DFT results

| compound | symmetry | system | experiment | functional | computed VBM–CBM gap [eV] |
|---|---|---|---|---|---|
| TiSi3C4 | P3m1 | (11-20) surface, 6.3 Å film | - | PBEsol | 0.98 |
| low cristobalite (SiO₂) | - | (001) surface plane, 7.0 Å slab | bulk SiO2 (amorphous, fused silica): band gap 9.0 eV (298 K) | HSE06@PBE | 5.50 |
| Ga4AlAsP2Sb2 | Cm | - | - | PBE | 0.32 |
| CrPt3Se8 | P2/m | sheet, 1 layer | - | HSE06 | 0.00 |
| Mg₂ZnO₃ | P2₁/m, monoclinic | - | - | PBEsol+D3(BJ) | 3.22 |
| LiIr₃ | Imm2, orthorhombic | (100) surface plane, 6.7 Å slab | - | PBEsol | 0.00 |
| Cs2Pt3S4 | Fmmm | - | - | LDA | 1.49 |
| 3C-SiC | F-43m, cubic | (110) surface plane, d_slab = 12.4 Å, hydrogen termination | bulk SiC (3C, F-43m): band gap 2.39 eV (298 K) | HSE06 | 2.75 |
| NbMo | Cmmm, orthorhombic | (100) surface plane, 6.4 Å slab | - | AM05 | 0.00 |
| Zr₄S₄TeSe₃ | - | freestanding sheet | - | HSE06 | 0.98 |
| InGaS2 | R3m | sheet, 1 layer | - | r2SCAN+D3(BJ) | 2.44 |
| alpha-SnO | P4/nmm | sheet, 2 layers | SnO (P4/nmm): optical gap 4.2 eV (nanostructure, 1 layer, electron energy-loss onset) | LDA | 1.06 |
| In₃P₂Sb | I-4m2, tetragonal | (100) surface plane, 4.3 Å slab | - | HSE06 | 1.77 |
| InSbSe₃ | R3m, rhombohedral | freestanding sheet, 1L | bulk InSbSe3 (α, orthorhombic): band gap 1.1 eV | HSE06@PBE | 1.16 |
| ordered Cd₀.₂Hg₀.₈Te | I-4m2, tetragonal | - | Cd0.2Hg0.8Te (alloy, F-43m): band gap 0.16 eV (298 K, optical absorption) | PBEsol+D3 | 0.00 |
| PdNiSi2 | P21/m | (001) surface, 17.8 Å film | - | LDA | 0.00 |